| compound | symmetry | case | functional | remark | result | expt. |
|---|---|---|---|---|---|---|
| (100) SbVO4 surface | I-4m2 | slab thickness = 3.9 Å | r2SCAN meta-GGA | - | surface energy 0.03 J/m2 | - |
| (010) SnS surface | Pnma | slab thickness = 8.0 Å | DFT-LDA | - | calculated band gap 1.04 eV | bulk SnS (alpha-SnS, orthorhombic Pnma): band gap = 1.05 eV |
| NbHf2S2Te4 | P3m1 | Sb atom occupying a S lattice site (next to 3 Hf), on 1 of 8 sublattice sites | PBE+D3(BJ) | - | density of states within about 0.4 eV of the Fermi level 0.467 states/eV per atom | - |
| WTaTe4 | P-6m2 | neutral missing W atom, relative to the pure elements, supercell of 24 atoms | DFT-LDA | doubtful: it includes the strain energy of another functional's geometry | defect formation energy 2.26 eV | - |